Compound & Symmetry & Case & Theory & Remark & Result & experimental value \\
\hline
CO2 & P42/mnm & - & DFT (LDA) & - & K$_0$ 26 GPa & CO2 (Pa-3): bulk modulus = 8 GPa (from measured speeds of sound) \\
C20H17N3O3 & P1 & at 1.5 GPa & HSE06+D3(BJ) & doubtful & m$_h$* (harmonic average over directions) 3.166 m_e & - \\
Cu$_6$ZnGa & P-6m2 & - & hybrid DFT (HSE06) & - & computed bandgap 0.0 eV & - \\
krypton & P6$_3$/mmc & under an applied pressure of 8 GPa & HSE06+D3 & - & a-axis lattice constant 3.452 Å; lattice parameter c 5.638 Å; mass density 4.782 g/cm³; ⟨d$_{NN}$⟩ 3.452 Å & Kr (fcc, Fm-3m) at ambient pressure: density = 3.09 g/cm³ \\
YAl & Cmcm & - & TM & - & mean density of states in a window of roughly ±0.2 eV centred on E$_F$ 1.138 states/eV per atom; average Fermi velocity 2.737 10⁵ m/s & - \\
Ba6SnO8 & Fm-3m & -1.5% biaxial strain in the (001) plane & DFT (r2SCAN) & - & cell volume per atom 20 Å^3/atom & - \\
Al$_2$GeS & I-42d & under an applied pressure of 4 GPa & DFT (r2SCAN) & - & cell volume per atom 21 Å^3/atom & - \\
AuAgBr5 & C2/m & +0.8% biaxial strain in the (100) plane & EV93 & - & mean density of states in a window of roughly ±0.2 eV centred on E$_F$ 0.350 states/eV per atom & - \\
Rb$_2$LiBiF$_6$ & Fm-3m & - & DFT-PBEsol & - & ΔH$_f$ -2.7 eV per atom & - \\
Cs$_3$PSeS$_2$ & Cm & Cm atomic arrangement with 67% mixed pairs & DFT-PBEsol & - & cell volume per atom 34 Å^3/atom & - \\
MgSnF6 & P-31c & - & DFT (r2SCAN) & - & ΔH$_f$ -3.2 eV per atom & - \\
YPtP & P-6m2 & - & hybrid DFT (HSE06) & - & mean density of states in a window of roughly ±0.2 eV centred on E$_F$ 0.259 states/eV per atom; average Fermi velocity 7.295 10⁵ m/s & - \\